Computed values

- SnK2Br6 (P4/mnc, No. 128): r²SCAN+rVV10 magnetic moment 0.00 μB per atom
- Pb2Y3Ba (P4/nmm, No. 129): PBE formation enthalpy -0.46 eV atom⁻¹
- orthorhombic InAgS2, hydrogen in an interstitial position: r²SCAN+rVV10, against HSE06's band edges donor ionization energy ΔED from the conduction band edge 0.06 eV, interstitial hydrogen acceptor energy EA − EV 1.55 eV, min(ET − EV, EC − ET) for the deepest defect level 0.06 eV
- Sc2CdO4 (Fd-3m, No. 227): r2SCAN formation enthalpy -3.11 eV atom⁻¹
- NbSe2Br2 (C2/m, No. 12): r²SCAN+rVV10 formation enthalpy -0.90 eV atom⁻¹
- RhB3S3 (11-1) (Cm, No. 8): r2SCAN (remark: may be polar) surface energy γ 0.98 J m-2
- Si–CH2–Si dimer with HO on the left and CH3 on the right at −1% applied strain: PBE combined strain and steric hindrance energy 0.79 eV per dimer
- Ir8Zr8Ge8O (Cm, No. 8), spin-paired calculation: r2SCAN formation enthalpy -1.00 eV atom⁻¹
- CuFe2S6 (P21/c), (010) surface: r²SCAN+rVV10 surface energy γ 1.02 J m-2
- ScBaCsGe2O7 (P21/m, No. 11): r2SCAN formation enthalpy -2.56 eV atom⁻¹
- NiLa2I (0001) (P63/mmc, No. 194), spin-paired calculation: r²SCAN+rVV10 electron work function 3.74 eV
- Al2Li2Si3O10 (P-1, No. 2): r2SCAN mean atomic volume 9.5 Å³/atom
- α-CaSiO3 (C2/c, No. 15): r2SCAN theoretical density 2.92 g cm⁻³, energy above the lowest-energy combination of other phases 17 meV/atom, cohesive energy (E_coh) 6.31 eV atom⁻¹; vs measured: CaSiO3 (wollastonite (triclinic), P-1): density 2.92 g/cm³ (293 K)
- MgO (P63/mmc, No. 194): r2SCAN mean atomic volume 9.3 Å³/atom; vs measured: MgO (Fm-3m): volume 9.28 Å³/atom (77 K, diffraction)
- PaTe3 (P21/m, No. 11): rev-vdW-DF2 mean atomic volume 31.8 Å³/atom
- SnS, doped with 10^18.41 cm⁻³ Na, grown at 300 °C with anion share 1: HSE (33% exact exchange) defect energies in mass action (remark: an upper limit) log₁₀(compensating charge density/cm⁻³) 12